First-principles data

According to PET-OMat-S (machine-learned potential), Pb3CdSe4 (space group P4/mmm) (P4mm order) has a relative energy E_rel (reference: P4/mmm ordering) of 0.000 meV per atom.

At the EAM (force field) level, Fe₅Pt₄Ni intermetallic (space group #47) shows a V/N of 12.5 Å3/atom.

According to HSE, Pb₂Sr₂NaB₃N₆ (space group #69) has an average electron effective mass of 0.45 mₑ.

According to SevenNet-l3i5 (machine-learned potential), HfRhGa intermetallic (space group #62) (remark: without LO-TO splitting) has a top zone-centre optical mode of 247 cm-1.

In the lab, HfSiO4 (I41/amd) shows a volume of 10.73 Å³/atom (diffraction). At the HSE level, zircon-type HfSiO₄ shows a V/N of 10.7 Å3/atom.

At the PET-MAD-S 1.6 (machine-learned potential) level, Cu₃AsTe₄ (space group #31) shows a frequency of the lowest Γ-point optical mode (negative values denote imaginary frequencies) of 39.46 cm-1.

According to GGA-PBEsol, MoNi7 (space group P-6m2) has an E_f of -0.02 eV per atom.

According to TASK, strontium tantalum oxide (Sr₂Ta₂O₇) (space group #36) (under uniaxial strain of +1.5% in the [010] direction) (remark: doubtful) has a hole effective mass (harmonic mean over directions) of 1.903 mₑ.

According to GGA-PBEsol, pyrochlore Zr₂La₂O₇ has a calculated E_gap of 3.86 eV.

According to LDA, Pt₂ZnPb₂ intermetallic (space group #164) has an E_f of -0.18 eV per atom.

According to vdW-DF3-opt2, SiF₄ (space group #217) has an isotropic shear modulus μ (Hill approximation) of 4.63 GPa, an aggregate Young's modulus Y (VRH) of 11.94 GPa, an elastic tensor component C11 of 11.37 GPa, an elastic tensor component C12 of 8.57 GPa and an elastic tensor component C44 of 9.69 GPa.

At the HSE level, CdZnCsBO₃Cl₂ (space group #146) (pressure: 1 GPa) shows a lattice parameter a of 5.134 Å, a lattice parameter c of 28.83 Å, a volumetric mass density of 3.334 g/cm³, a nearest-neighbor distance averaged over all atoms of 1.969 Å, a shortest Cl–X distance (X in the first shell) of 2.258 Å and a distance from chlorine to the furthest atom in its first coordination sphere of 2.447 Å.

At the HSE level, magnesium cadmium zinc sulfide (Mg₂CdZnS₄) (space group #156) (30% unlike-species pairs, P3m1 ordering) shows an energy measured from that of the P3m1 ordering with an unlike-pair fraction of 20% of 0.912 meV per atom.

At the r²SCAN level, Y₆CdIn₅ intermetallic (space group #65) shows a V/N of 26.4 Å3/atom.

At the GGA-PBEsol level, Pd3Pt2Ni3 (space group R3m) (at 8 GPa) shows a V/N of 12.9 Å3/atom.

According to GGA-PBEsol, lutetium bismuth oxide (Lu₂BiO₂) (space group #139) has a V/N of 18.7 Å3/atom.

At the r²SCAN level, magnesium titanium oxide (MgTi₂O₄) (space group #63) (under biaxial strain of -1.5% in the (001) plane) shows a V/N of 9.6 Å3/atom.

At the DD-PBE0 level, C₆H₁₀INPbS₂ (space group #2) shows a calculated E_gap of 4.60 eV.

At the r²SCAN level, niobium molybdenum nitride (Nb₃MoN₄) (space group #187) shows a lattice parameter a of 2.954 Å, a lattice parameter c of 11.12 Å, a volumetric mass density of 8.507 g/cm³, a nearest-neighbor distance averaged over all atoms of 2.191 Å, a shortest Mo–X distance (X in the first shell) of 2.172 Å and a distance from molybdenum to the furthest atom in its first coordination sphere of 2.172 Å.

At the HSE06+D3(BJ) level, Zr₂HfSSe₅ (space group #156) shows a calculated minimum direct band gap of 1.765 eV.

According to SevenNet-l3i5 (machine-learned potential), IrAl₈ intermetallic (space group #139) has a V/N of 15.7 Å3/atom.

At the GGA-PBEsol level, Ta₄VW intermetallic (space group #47) shows a near-Fermi-level density of states (DOS, window half-width ≈ 0.4 eV) of 1.221 states/eV per atom.

In experiments on C8H18N4O6 (P21/c) at ambient pressure, the volume is 8.67 Å³/atom (100 K, diffraction). According to r2SCAN+rVV10, C₈H₁₈N₄O₆ (space group #14) (pressure: 2 GPa) has a V/N of 7.3 Å3/atom.

According to OFR2, U₂Nb intermetallic (space group #191) has a V/N of 18.6 Å3/atom.

At the r²SCAN level, Nb₂Ni₅Pd₅ intermetallic (space group #47) shows a lattice parameter a of 3.717 Å, a cell length b of 3.850 Å, a lattice parameter c of 11.32 Å, a volumetric mass density of 10.37 g/cm³ and a nearest-neighbor distance averaged over all atoms of 2.624 Å.

At the r²SCAN level, CeSF (space group #129) shows a near-Fermi-level density of states (DOS, window half-width ≈ 0.2 eV) of 1.667 states/eV per atom, a spin polarization around the Fermi energy of 99.67 % and a highest spin moment of any atom of 0.968 Bohr magnetons.

At the HSE level, Y2Zr2Se3S3 (space group Pm) (remark: doubtful) shows a near-Fermi-level density of states (DOS, window half-width ≈ 0.2 eV) of 0.231 states/eV per atom.

At the HSE level, scandium silver vanadium selenide (Sc₃Ag₃VSe₈) (space group #166) shows a calculated E_gap of 0.00 eV.

According to HSE, ordered GaTe₀.₅Se₀.₅ (space group #46) has a distance from selenium to the furthest atom in its first coordination sphere of 2.431 Å.

When MgS (Fm-3m) is measured, the volume is 17.61 Å³/atom (diffraction). At the AFQMC level, magnesium sulfide (MgS) (space group #216) shows a V/N of 22.5 Å3/atom.

According to r2SCAN+rVV10, Ge₆SnSe₈ (space group #148) has a hole effective mass (harmonic mean over directions) of 0.947 mₑ.

According to MACE-MPA-0 (machine-learned potential), In2AlP2As (space group Cm) has a Debye temperature derived from elastic moduli of 304.6 K.